Simulation summary

tetragonal V2Tc [I4/mmm, #139] was studied in DFT (r2SCAN), where its cell volume per atom equals 13 Å^3/atom.
Within HSEsol, triclinic Mg5Cd24SnSe30 [P1, #1] is found to have a cell volume per atom of 28 Å^3/atom.
orthorhombic NbCoAl [Cmcm, #63] was studied in DFT (r2SCAN), where its net spin moment equals 0.6 Bohr magnetons per atom.
orthorhombic TiRhSi [Pnma, #62] was studied in DFT (r2SCAN), where its formation enthalpy equals -1.0 eV/atom.
monoclinic Ti6GaC5Sb [P21/m, #11] was studied in DFT (r2SCAN), where its crystallographic density D_x equals 5.62 g cm⁻³, its ΔE vs. competing phases equals 13 meV atom⁻¹, its cohesive energy (E_coh) equals 6.37 eV/atom and its density of states at the Fermi level equals 0.20 per eV per atom.
Within hybrid DFT (HSE06), RaBi2Te4 [R-3m] is found to have a calculated lowest direct bandgap of 0.87 eV and a calculated band gap including spin-orbit coupling of 0.00 eV.
Within DFT (r2SCAN), the (100) surface of cubic La4PdGa12 [Im-3m, #229] is found to have an E_surf of 0.9 J/m².
Within DFT (r2SCAN), tetragonal Ac2GaAlO6 [P4/mmm, #123] is found to have a formation enthalpy of -3.3 eV/atom.
The (100) surface of CaY3MgInSe8 [Pmn21] was studied in r²SCAN+rVV10, where its E_surf equals 0.7 J/m².
cubic AgTe [F-43m, #216] was studied in DFT (r2SCAN), where its formation enthalpy equals 0.1 eV/atom.
Within DFT (r2SCAN), monoclinic Sc3C2 [C2/m, #12] is found to have a modulus of rigidity (G) of 72 GPa and a Young modulus of 177 GPa.
Within G0W0@r²SCAN (with r²SCAN's spin-orbit coupling added), orthorhombic KBaHgSeSF [Pmmn, #59] is found to have a calculated spin-orbit-corrected G0W0 minimum direct gap of 2.20 eV and a calculated direct QP gap minus fundamental QP gap (G_0W_0, SOC included) of 0.01 eV.
Within DFT (r2SCAN), trigonal ZrTaN [P3m1, #156] is found to have a net spin moment of 0.0 Bohr magnetons per atom.
K2AlF5 [P4/mmm] was studied in DFT (r2SCAN), where its cell volume per atom equals 16 Å^3/atom. Measurements on it find a volume of 16.45 Å³/atom (diffraction).
Within DFT (r2SCAN), orthorhombic Mn5Ge2 [Ibam, #72] is found to have a formation enthalpy of -0.2 eV/atom.
Within r²SCANh, AgPbCu15Zn7Sn8S32 [P1] is found to have a crystallographic density D_x of 4.71 g cm⁻³ and a ΔE vs. competing phases of 26 meV atom⁻¹.
trigonal B14As3P11 [P3m1, #156] was studied in HSE06 with spin-orbit coupling, where its calculated VBM–CBM gap equals 1.3 eV.
monoclinic V4WMo3O22 [Cc, #9] was studied in DFT (r2SCAN), where its net spin moment equals 0.0 Bohr magnetons per atom.
Within DFT (r2SCAN), orthorhombic MgZnSe2 [Pmc21, #26] is found to have a formation enthalpy of -1.1 eV/atom.
Within DFT (r2SCAN), orthorhombic RaHfSe3 [Pnma, #62] is found to have a formation enthalpy of -1.9 eV/atom.
Within DFT (r2SCAN), the (110) surface of Mg2Ir5AlB2 [P4/mbm] is found to have a WF of 4.3 eV.
Within r²SCAN+rVV10, CsLiCdTe2 [Cccm] is found to have a net spin moment of 0.0 Bohr magnetons per atom.
Within DFT (r2SCAN), cubic Ba4Bi6O19 [I23, #197] is found to have a cell volume per atom of 17 Å^3/atom.
trigonal Zr8Al4C7S5 [P3m1, #156] was studied in DFT (r2SCAN), where its crystallographic density D_x equals 5.00 g cm⁻³, its ΔE vs. competing phases equals 116 meV atom⁻¹, its cohesive energy (E_coh) equals 6.41 eV/atom and its density of states at the Fermi level equals 0.41 per eV per atom.